Calculations on 9R-BaRuO3 (space group R-3m) with DFT-PBE yield a heat of formation of -1.81 eV/atom.
Calculations on BaZnF<sub>4</sub> (space group Cmc2<sub>1</sub>) with DFT-PBE yield a volume of 15.7 Å³ per atom. In the lab, it shows a volume of 14.83 Å³/atom (150 K, diffraction).
With DFT-r2SCAN, we obtain for orthorhombic NdGaO<sub>3</sub> (remark: the highest polar mode's) an ω<sub>TO</sub>(Γ) of 602 cm⁻¹.
With SCAN, we obtain for β-CdTeO<sub>3</sub> a calculated E<sub>g</sub> (direct) of 3.08 eV.
With B3LYP, we obtain for Tb<sub>4</sub>GaSbS<sub>9</sub> (space group Aea2) (remark: 4f levels left out) a calculated E<sub>g</sub> (direct) of 3.57 eV. Measurements on it find a band gap of 2.44 eV (orthorhombic).
Calculations on szomolnokite (FeSO<sub>4</sub>·H<sub>2</sub>O) (space group C2/c) with optB88-vdW yield a calculated band-gap energy of 0.49 eV.
With revPBE, we obtain for hexagonal Na<sub>3</sub>Sb a volume of 31.1 Å³ per atom. Experimentally, Na3Sb (P63/mmc) has a volume of 29.48 Å³/atom (diffraction).
With DFT-r2SCAN, we obtain for KYbSiS<sub>4</sub> (space group P2<sub>1</sub>) a volume of 24.7 Å³ per atom. When it is measured, the volume is 24.10 Å³/atom (298 K, diffraction).
With r2SCAN+rVV10, we obtain for Li<sub>2</sub>EuGeS<sub>4</sub> (space group I-42m) (remark: in its own antiferromagnetic order) a net spin moment of 0.00 μB per atom.
With PBE0, we obtain for InBr<sub>3</sub> (space group C2/m) a calculated E<sub>g</sub> (direct) of 4.74 eV.
Calculations on orthorhombic ErFeO<sub>3</sub> with r2SCAN0 yield a heat of formation of -3.09 eV/atom. In the lab, it shows a formation enthalpy of -1400 kJ/mol (298.15 K, solid-state electrochemical cells and DSC).
With BLYP, we obtain for AlOCl (space group Pmmn) (remark: it relaxed far from the starting structure) a unit-cell edge length a of 3.213 Å, a length of lattice vector b of 3.666 Å and a c-axis lattice parameter of 12.825 Å. When it is measured, a = 3.61, b = 3.62, c = 7.67 Å (diffraction, on the paper's own axes).
With B3LYP, we obtain for B1 CaS a heat of formation of -2.46 eV/atom. Experimentally, it has a formation enthalpy of -482 kJ/mol (cubic).
Calculations on scheelite-type PbWO<sub>4</sub> (space group I4<sub>1</sub>/a) (r²SCAN-relaxed geometry) with diffusion Monte Carlo yield a crystal cohesive energy of 5.67 eV/atom.
Calculations on rutile SnO<sub>2</sub> (space group P4<sub>2</sub>/mnm) with optB86b-vdW yield a volume of 12.3 Å³ per atom. Measurements on SnO2 (P42/mnm) find a volume of 11.92 Å³/atom (diffraction).
With MS2, we obtain for CrF<sub>2</sub> (space group P2<sub>1</sub>/c) a heat of formation of -2.35 eV/atom. Experimentally, it has a formation enthalpy of -778 kJ/mol (298 K).